Simulation summary

| Formula | Space group | Case | Method | Remark | Result | measured |
|---|---|---|---|---|---|---|
| IrPdNi2Si4 | Pm | - | SevenNet-l3i5 (machine-learned potential) | - | volume 13.5 Å³ per atom | - |
| 3C-GaP | - | - | HSE06@PBE | - | calculated band gap 2.30 eV | band gap = 2.26 eV (300 K) |
| high tridymite (SiO$_2$) | - | under 2 GPa pressure | DFT (PBE) | - | electron effective mass 0.59 electron masses | SiO2 (amorphous): electron mass = 0.5 m_e (film, tunnelling effective mass, thermally grown thin oxide, Fowler-Nordheim tunnelling) |
| PtCu$_2$ | P$\bar{3}$m1 | +0.5% isotropic strain within the (0001) plane | DFT (PBE) | - | lowest optical phonon at the zone centre (negative if imaginary) 78.02 cm⁻¹ | - |
| O3-type NaCrS$_2$ | R$\bar{3}$m | - | DFT (PBEsol) | - | density 3.324 g/cm³; mean distance to the nearest neighbour 2.505 Å; lattice constant a 3.538 Å; lattice constant c 19.23 Å; mean distance from the Na site to its 6 nearest neighbours 2.820 Å | density = 3.3 g/cm³ (caswellsilverite, calculated from cell, X-ray), a = 3.534, c = 19.49 Å (CsCl2I type) |
| TiCo$_2$Al | P4/mmm | - | SevenNet-l3i5 (machine-learned potential) | - | bulk modulus 192 GPa | - |
| WTi2Se6 | C2/m | - | DFT-LDA | doubtful: it includes the strain energy of another functional's geometry | formation energy -0.85 eV per atom | - |
| ordered Cd$_{0.5}$Hg$_{0.5}$S$_{0.5}$Te$_{0.5}$ | P2 | biaxially strained by +3% in the (100) plane, cell otherwise fixed | DFT (PBE) | - | electron effective mass 0.20 electron masses | - |
| HfGeZr2S8 | P-42m | - | SevenNet-l3i5 (machine-learned potential) | - | volume 20.5 Å³ per atom | - |
| KSnI$_2$Br | Amm2 | under 6 GPa pressure | PET-OMat-S (machine-learned potential) | - | volume 36.9 Å³ per atom | - |
| HfSi$_2$N$_4$ | Cc | - | PET-OMAD-S (machine-learned potential) | - | volume 10.6 Å³ per atom | - |
| β′-AgZn | - | uniaxial strain ∥ [111]: +1% | PET-OMat-S (machine-learned potential) | - | energy relative to the unstrained cell 0.640 meV/atom; uniaxial stress, positive in tension 1.248 GPa | - |
| CuInI$_4$ | P$\bar{3}$m1 | +1.2% isotropic strain within the (0001) plane | PBE+D3(BJ) | - | strain normal to the (0001) plane -1.086 % | - |
| MgAl$_2$O$_4$ spinel | Fd$\bar{3}$m | - | B3LYP | - | calculated smallest direct gap 7.598 eV | - |
| eta-AuSn$_4$ | Ccce | -0.5% isotropic strain within the (001) plane | PBEsol+D3(BJ) | - | density of states within about 0.2 eV of the Fermi level 0.439 states/eV per atom | - |
| Mg2SmMn9 | P63/mmc | - | DFT (PBE) | - | lattice constant a 5.110 Å; lattice constant c 15.63 Å | - |
| B2 AlRu | Pm$\bar{3}$m | - | DFT (PBE) | - | elastic constant C44 125.1 GPa; Poisson's ratio (Hill average) 0.276; longitudinal speed of sound in a polycrystal 6.664 km/s; transverse speed of sound in a polycrystal 3.708 km/s; elastic Debye temperature 515.6 K | Poisson's ratio = 0.28 (polycrystal, experimental column of Table 8) |
| ordered Hf$_{0.5}$Ti$_{0.5}$O$_2$ | P$\bar{4}$m2 | under 12 GPa pressure | GW (G0W0 from PBE) | - | calculated band gap 4.05 eV | Hf0.5Ti0.5O2 (orthorhombic, Pbcn): optical gap = 3.42 eV (nanostructure, nanocrystalline sputtered film, allowed indirect transition, optical transmission) |
| TiWO$_5$ | Pmn2$_1$ | - | r2SCAN meta-GGA | - | formation energy -2.65 eV per atom | - |
| ScRuFe$_2$O$_6$ | R3 | - | DFT (PBEsol) | - | density of states within about 0.2 eV of the Fermi level 0.417 states/eV per atom; spin polarisation near the Fermi level -80.97 %; largest spin moment on one atom 3.568 μB | - |
| CaC2-type BaO$_2$ | - | -2% isotropic strain within the (110) plane | MACE-MPA-0 (machine-learned potential) | - | volume 17.0 Å³ per atom | unstrained BaO2 (I4/mmm): volume = 16.52 Å³/atom (diffraction) |
| ordered Na$_{1.5}$Li$_{0.5}$O | Pn$\bar{3}$m | - | WC | doubtful | hole mass (harmonic mean over directions) 4.046 m_e | - |
| LaNaOS | P4/nmm | - | MACE-MPA-0 (machine-learned potential) | - | formation energy -2.36 eV per atom | - |
| NbP | I4$_1$md | +2% isotropic strain within the (001) plane | DFT (PBE) | - | volume 16.3 Å³ per atom | - |